Compound & Space group & Case & Theory & Remark & Result & experiment \\
\hline
CaF2-type cobalt disilicide & - & -0.5% isotropic strain within the (111) plane & GGA-PBEsol & - & volume 12.4 A^3/atom & unstrained CoSi2 (Fm-3m): volume = 12.87 Å³/atom (diffraction) \\
rock-salt hafnium nitride & Fm-3m, No. 225 & +2.4% biaxial (001) strain at constant perpendicular cell length & TPSS & - & DOS within ~0.2 eV of E_F 0.312 states/eV per atom; mean Fermi velocity ⟨v_F⟩ 10.55 10⁵ m/s & - \\
Hf3ZrO8 & P-4m2, No. 115 & +1% isotropic strain within the (100) plane & GGA-PBEsol & - & volume 11.1 A^3/atom & - \\
CaZnPt2F12 & P-1, No. 2 & - & PET-MAD-S 1.6 (machine-learned potential) & without LO-TO splitting & maximum zone-center phonon frequency (no LO-TO splitting) 621 cm⁻¹ & - \\
Sr2Pd4As2SbP & P4mm, No. 99 & +1.6% isotropic strain within the (100) plane & r²SCAN & - & volume 20.7 A^3/atom & - \\
LiMg & P-6m2, No. 187 & -1.5% isotropic strain within the (10-10) plane & GGA-PBE & - & lowest optical phonon frequency at Γ (imaginary shown as negative) 141.8 cm⁻¹ & - \\
WTi2V2C5 & R3m & +2.4% biaxial strain in the (0001) plane, other dimensions held & GGA-PBE & - & DOS within ~0.2 eV of E_F 0.369 states/eV per atom; strain-induced change in total energy 23.19 meV/atom; mean in-plane stress σ_∥ (positive = tensile) 15.20 GPa & - \\
BaAl2ZrO6 & R32 & - & PBE0@PBE & - & computed lowest direct bandgap 5.736 eV & - \\
CaZrTa2O8 & C2, No. 5 & -1.5% biaxial (100) strain at constant perpendicular cell length & GGA-PBEsol & - & average nearest-neighbor distance 1.952 Å; shortest Zr nearest-neighbour distance 2.132 Å; maximum distance from Zr to its first-shell neighbors 2.340 Å & - \\
ZrGeSi2O8 & C2, No. 5 & -1.5% isotropic strain within the (100) plane & rigid-ion Morse (force field) & - & volume 15.6 A^3/atom & - \\
CuZnAlSb2 & Pmmm, No. 47 & - & LDA & - & density of states at the Fermi level 0.421 states/eV per atom & - \\
ScPb2NbO6 & Amm2, No. 38 & - & MACE-MPA-0 (machine-learned potential) & - & compression modulus 93 GPa & - \\
ScInN2 & C2/m, No. 12 & - & SevenNet-l3i5 (machine-learned potential) & without LO-TO splitting & maximum zone-center phonon frequency (no LO-TO splitting) 559 cm⁻¹ & - \\
WMoS4 & - & two-dimensional crystal, biaxially strained in plane by +1% & GGA-PBE & - & reciprocal of the direction-averaged inverse hole effective mass 2.258 m_e; strain-induced change in total energy 2.808 meV/atom; average in-plane stress σ_2D (+ tensile, − compressive) 1.635 N/m & - \\
AuCuSn2 & Imm2 & +1% biaxial strain in the (010) plane & GGA-PBEsol & - & volume 20.8 A^3/atom & - \\
W2Mo3 & C2/m, No. 12 & uniaxially strained by +1% along [001] & GGA-PBE & - & DOS within ~0.2 eV of E_F 0.575 states/eV per atom; strain-induced change in total energy 1.490 meV/atom; tension-positive uniaxial stress 2.850 GPa & - \\